At the DFT-PBE level, ScInGa2O6 (R3, No. 146) (+0.75% isotropic strain within the (0001) plane) shows an atomic volume of 11.4 A^3/atom.
According to GFN1-xTB (tight binding), In4SbAs2P (P-42m, No. 111) has an atomic volume of 29.1 A^3/atom.
In the lab, SiC (R3m) shows a volume of 10.33 Å³/atom (diffraction). At the DFT-r2SCAN level, rock-salt carborundum (Fm-3m, No. 225) shows an atomic volume of 8.2 A^3/atom.
As measured, unstrained PdHg (P4/mmm) has a volume of 16.95 Å³/atom (diffraction). According to WC, potarite (PdHg) (P4/mmm) (+3% biaxial strain in the (001) plane) has an atomic volume of 17.3 A^3/atom.
According to rSCAN, ordered Pd2Ge0.5Sn0.5 (P-6m2, No. 187) has an atomic volume of 15.8 A^3/atom.
At the EAM (force field) level, Ti4CoAl7 (Pmmm, No. 47) (remark: not the ground state) shows an atomic volume of 16.6 A^3/atom.
According to DFT-PBEsol, ordered ZnSe0.875Te0.125 (R3m, No. 160) has an atomic volume of 23.1 A^3/atom.
At the r2SCAN+rVV10 level, HfSSe (R3m) shows an atomic volume of 23.6 A^3/atom.
At the DFT (LDA) level, Hf4W (P-3m1, No. 164) (pressure: 0.5 GPa) shows an atomic volume of 19.8 A^3/atom.
In experiments on GeS (Pnma), the volume is 20.48 Å³/atom (diffraction). According to rev-vdW-DF2, α-germanium(II) sulfide has an atomic volume of 20.9 A^3/atom.
According to DFT-PBEsol, ordered W0.5Mo1.5N (Imm2, No. 44) (+3% isotropic strain within the (001) plane) has an atomic volume of 12.1 A^3/atom.
According to DFT-PBE, MgCd2ZnO4 (P3m1, No. 156) (-0.5% isotropic strain within the (11-20) plane) has an atomic volume of 14.5 A^3/atom.